DFT results

[SCAN+rVV10] TaWMo2S8 in P3m1: average volume per atom = 18.4 Å³/atom
[rVV10] V2O5 in P-1: average volume per atom = 13.2 Å³/atom; vs expt.: V2O5 (Pmmn): volume 12.65 Å³/atom (diffraction)